DFT results

Cs₂Sb₄SnTa₃ in R3̄m, (0001) slab
functional: r²SCAN+rVV10
surface energy γ: 0.16 J/m2

BaCu₄Y in Pmma, (010) slab, another cut
functional: DFT-r2SCAN
surface energy γ: 0.88 J/m2

Cl₃HgTl in Pnma
functional: r²SCAN+rVV10
magnetic moment: 0.00 μ_B/atom

BLa₂Pd₈ in Amm2
functional: DFT-r2SCAN
atomic volume: 17.8 Å^3/atom

NaScO2 in P63/mmc
functional: evGW0 from r²SCAN
minimum vertical QP gap in eigenvalue-only self-consistent GW with fixed W (evGW0): 7.58 eV

CsCl-type HfPt, (110) slab
functional: DFT-r2SCAN
surface energy γ: 1.47 J/m2

GaN: GaN with 2 N added, in charge state +1, structure 7eb152
functional: our DFT code (PBEsol)
relative energy (starting structure = 0): -0.52 eV

Br₆Cs₂CuSb in R3m
functional: r²SCAN+rVV10
atomic volume: 34.6 Å^3/atom

AgCdInS3 in Cc
functional: DFT-r2SCAN
density: 4.78 g cm⁻³
E_hull (compound itself excluded from the hull): 12 meV per atom
cohesive energy Ec: 3.18 eV atom⁻¹

Si in +1.6% strained Ge(001) in the presence of Sb (Δμ = −0.05 eV)
functional: VASP (PBE)
specific surface energy: 0.263 J/m2
potential for clearing: -0.641 eV
average surface stress: 0.367 N/m
distance in μ from phase coexistence: 0.59 eV

BK₃N₂ in P2₁/c
functional: DFT-r2SCAN
density: 2.23 g cm⁻³
E_hull (compound itself excluded from the hull): -54 meV per atom
cohesive energy Ec: 3.62 eV atom⁻¹

Ni₂RhZn₂ in C2/m
functional: DFT-r2SCAN
formation energy: -0.17 eV atom⁻¹

LuZr₃ in Pm3̄m
functional: DFT-PBE
formation energy: 0.08 eV atom⁻¹

AsCaCs in P4/nmm
functional: r²SCAN+rVV10
formation energy: -1.08 eV atom⁻¹

HF/trifluoroacetic acid at 175 °C and 3000 Pa
functional: B3LYP-D3(BJ) saddle energies with OrbMol vibrations in Eyring rates
remark: the pressure is the additive's, beside 1,000 Pa of HF
fractional contribution of the additive to the nitride etch rate: 0.99
log10 of the nitride selectivity: 6.44

Ba₃Nd₈O₂₀PbPd₄ in P1
functional: DFT-r2SCAN
density: 7.72 g cm⁻³
E_hull (compound itself excluded from the hull): 21 meV per atom

Nb-doped (10^20.62 cm⁻³) WSe₂ alloyed with 30% WS₂ and grown at 820 °C with an anion share of 0.7
functional: HSE06 defect energies with mass action
remark: an upper limit
compensating charge density (log10 of the value in cm⁻³): 12

Cs₂H₄Zn in Pnma
functional: DFT-r2SCAN
magnetic moment: 0.00 μ_B/atom

AcKMo₂O₈ in I4̄
functional: DFT-HSE06
theoretical smallest valence-to-conduction band separation at the same k-point: 5.23 eV

H|Si2|F with 14×10¹² holes per cm²
functional: DFT-r2SCAN
gate electrode voltage: -1.34 V
CET: 1.74 nm

ScBe3AlC3 in P21/m
functional: DFT-HSE06
theoretical band gap Eg: 0.69 eV

beta-Y2Si2O7 in C2/m
functional: DFT-r2SCAN
atomic volume: 13.0 Å^3/atom
observed: volume 12.92 Å³/atom (280 K, diffraction)

Mg3PdPt4 in Pbam
functional: DFT-r2SCAN
formation energy: -0.72 eV atom⁻¹

BaSc3N in Pm-3m, (211) surface
functional: DFT-r2SCAN
surface energy γ: 0.01 J/m2

rhombohedral lead scandium niobate in R3
functional: DFT-r2SCAN
formation energy: -2.53 eV atom⁻¹

Pb3ZnGe5O14 in C2
functional: DFT-PBEsol
density: 6.86 g cm⁻³

LuO₄Pa in P4/mmm
functional: DFT-r2SCAN
ε(0): 22.9

perovskite mercury titanate in R3̄c
functional: r²SCAN+rVV10
atomic volume: 11.3 Å^3/atom

α-pentatantalum trisilicide, (100) slab
functional: r²SCAN+rVV10
surface energy γ: 3.12 J/m2

GaSe, doped with 10^17 cm⁻³ Be, grown at 650 °C with anion share 1
functional: VASP (PBEsol)
log10 p (cm^-3): 16.78
compensating charge density (log10 of the value in cm⁻³): 15.2
dopant supersaturation: -0.0810 eV

Ba₃Cu₂Ni in C2/m
functional: DFT-r2SCAN
theoretical band gap Eg: 0.00 eV

40% GaP-alloyed GaAs (dopant: Be at 10^17.9/cm³, T_growth: 1000 °C, anion share: 0.5, hydrogen pressure during growth: 10^0 bar)
functional: VASP (PBEsol with hybrid band edges)
log10 p (cm^-3): 17.83
acceptor level EA: 0.0278 eV
dopant supersaturation: -1.07 eV